Calculated properties

As measured, CuInSe2 (I-42d) has an ionisation energy of 5.65 eV (single crystal, (011) face, photoelectron spectroscopy). Calculations on the (110) face of α-CuInSe₂ (6.1 Å film) with GGA-PBEsol yield an ionisation energy of 5.15 eV.
With PBE+D3(BJ), we obtain for the (101̄0) face of trigonal intermetallic Au₃In₂Ga₄ (P3̄m1) (7.7 Å film) a work function φ of 4.14 eV.